First-principles data

At the vdW-DF-cx level, beta-Nb2N (P-31m) (+1.2% biaxial strain in the (0001) plane) shows a mean density of states in a window of roughly ±0.2 eV centred on EF of 0.399 states/eV per atom.
At the LDA level, zinc-blende CdS (F-43m) shows a mean atomic volume of 24 Å³/atom. As measured, it has a volume of 24.81 Å³/atom (diffraction).
According to PET-OMat-S (machine-learned potential), Al6PAs5 (Pm) (-3% isotropic strain within the (001) plane) has an energy relative to the unstrained structure of 21.00 meV per atom and a mean in-plane stress σ∥ (positive = tensile) of -5.128 GPa.
At the CHGNet 0.3.0 (machine-learned potential) level, ZrTiO4 (Pc) (-1.2% biaxial strain in the (010) plane) shows a mean atomic volume of 11 Å³/atom.
At the SCAN level, TiTaN2 (Imm2) shows a mean atomic volume of 10 Å³/atom.
According to EAM (force field), AlCu (P-6m2) (-2.25% [0001] uniaxial strain, lateral dimensions fixed) has a lowest zone-centre optic mode frequency (negative when imaginary) of 160.1 1/cm.
According to revPBE, TaHfO4 (P2_1/c) (remark: doubtful: it includes the strain energy of another functional's geometry) has an energy relative to the R-3m phase of -150.3 meV per atom.
At the GGA-PBE level, LaAsTe3 (P2_1/m) shows a shortest As–neighbor distance in the first coordination shell of 2.646 angstrom and a longest center-to-vertex distance in the As coordination polyhedron of 2.657 angstrom.
At the rSCAN level, β-Li3PO4 (+1.6% [001] uniaxial strain) shows an electron effective mass of 0.60 m_e.
According to r²SCAN, VTiMoNbSi4 (Pmm2) has a mean density of states in a window of roughly ±0.2 eV centred on EF of 0.479 states/eV per atom.
According to GGA-PBEsol, NiPt3Ti4Ge4 (R3m) has a theoretical electronic band gap of 0.8 eV.
At the rev-vdW-DF2 level, SnBr4 (P2_1/c) (P = 4 GPa) shows an electron effective mass of 0.39 m_e.